Simulation summary

* Ba2CdIr2 (Immm, no. 71): r²SCAN density ρ 9.71 g/cm^3, cohesive energy of the solid 4.09 eV atom⁻¹, density of states at the Fermi level 0.62 per eV per atom
* Rb2GeF6 (P-3m1): PBE0 calculated smallest direct gap 9.33 eV, density ρ 4.01 g/cm^3, energy above the lowest-energy combination of other phases 7 meV/atom
* Nb3O6Y (P6322, no. 182): GGA-PBE formation energy from the elements -2.72 eV atom⁻¹
* CSn3Zr5 (P63/mcm, no. 193): r²SCAN volume per atom 20.2 Å^3/atom; vs measured: volume = 19.82 Å³/atom (diffraction)
* O6PtTi2 (P-31m, no. 162): r2SCAN+rVV10 volume per atom 11.6 Å^3/atom
* AlCOSc (P-3m1, no. 164): r2SCAN+rVV10 volume per atom 11.6 Å^3/atom; vs measured: AlCOSc (R-3m): volume = 11.55 Å³/atom (293 K, diffraction)
* ThCo5 (P6/mmm): r²SCAN volume per atom 14.1 Å^3/atom; vs measured: volume = 14.43 Å³/atom (diffraction)
* Mg3MnTe4 (Pm): r2SCAN+rVV10 largest local moment 4.39 μ_B, volume magnetization μ0M 0.00 T, energy by which FM order is favored over the best competing order -27.6 meV per magnetic atom
* BaNa5Sb3 (P4/mmm, no. 123): r2SCAN+rVV10 volume per atom 29.5 Å^3/atom
* CoIO4Re (R3m, no. 160): r²SCAN (remark: the magnetic order is undecided) net spin moment 0.00 μ_B/atom
* Br3Cs2Li (I-4m2, no. 119): r2SCAN+rVV10 net spin moment 0.00 μ_B/atom
* LiVF3 (R-3), transition: Néel: r2SCAN+U fit to orders, Monte Carlo antiferromagnetic ordering temperature T_N by total-energy mapping 173 K
* ScFe4B8 (Immm): r²SCAN formation energy from the elements -0.26 eV atom⁻¹
* NaTlF2 (C2/c): r2SCAN+rVV10 volume per atom 17.1 Å^3/atom
* Al4C4Th (I4/m, no. 87): r²SCAN net spin moment 0.00 μ_B/atom
* BH6Hf (Pban, no. 50): the learned potential PET-MAD, at its own relaxed structure and not DFT's equilibrium volume predicted by a machine-learned interatomic potential 6.75 Å^3/atom, formation energy ΔEf with structures relaxed and evaluated by a machine-learned interatomic potential -0.208 eV atom⁻¹, machine-learned force field energy above the hull of competing phases at MLFF-optimised geometries 96 meV/atom
* CrF3Ir2MnO5 (Pca21, no. 29): r2SCAN+U formation energy from the elements -1.86 eV atom⁻¹
* Co5O8 (C2, no. 5): r2SCAN+U volume per atom 9.9 Å^3/atom
* Rb3NaW2O8 (P-3m1): r²SCAN density ρ 4.98 g/cm^3, energy above the lowest-energy combination of other phases 1 meV/atom, cohesive energy of the solid 5.36 eV atom⁻¹
* Al5Co2Ga (P-6m2, no. 187): GGA-PBE formation energy from the elements -0.36 eV atom⁻¹
* As4Ta5 (I4/m, no. 87): GGA-PBE volume per atom 18.7 Å^3/atom; vs measured: volume = 18.29 Å³/atom (diffraction)
* In3Li7O8 (P-3m1, no. 164): HSE calculated band gap 4.13 eV
* ClORb3 (Pnma, no. 62): GGA-PBE density ρ 3.12 g/cm^3, energy above the lowest-energy combination of other phases 13 meV/atom, cohesive energy of the solid 2.71 eV atom⁻¹
* Cd2MnO6Ti (R3, no. 146): GGA-PBE net spin moment 0.00 μ_B/atom
* Na2CdO2 (C2): HSE net spin moment 0.00 μ_B/atom
* CdMn3S4 (Pmn21): r²SCAN (remark: the magnetic order is undecided) largest local moment 4.20 μ_B, volume magnetization μ0M 0.00 T, energy by which FM order is favored over the best competing order -121 meV per magnetic atom
* Mn4SbTe3 (P-43m, no. 215): r²SCAN largest local moment 4.30 μ_B, volume magnetization μ0M 0.00 T, modulus of the electron spin polarization P(EF) 0.0 %, energy by which FM order is favored over the best competing order -30.7 meV per magnetic atom
* Cu2ScSe4Sn (Pm, no. 6), spin-unpolarized: r²SCAN density ρ 5.61 g/cm^3, cohesive energy of the solid 3.92 eV atom⁻¹, density of states at the Fermi level 0.318 per eV per atom
* AgBaF6 (C2/m, no. 12): r²SCAN density ρ 5.00 g/cm^3, energy above the lowest-energy combination of other phases -42 meV/atom, cohesive energy of the solid 3.52 eV atom⁻¹
* Cl6Pb2Sr (P3, no. 143): r2SCAN+rVV10 calculated band gap 3.76 eV
* KO4SmZr (Pc, no. 7): r2SCAN+rVV10 bulk modulus 65 GPa
* Ca2ZrTiO6 (R3): r²SCAN formation energy from the elements -3.48 eV atom⁻¹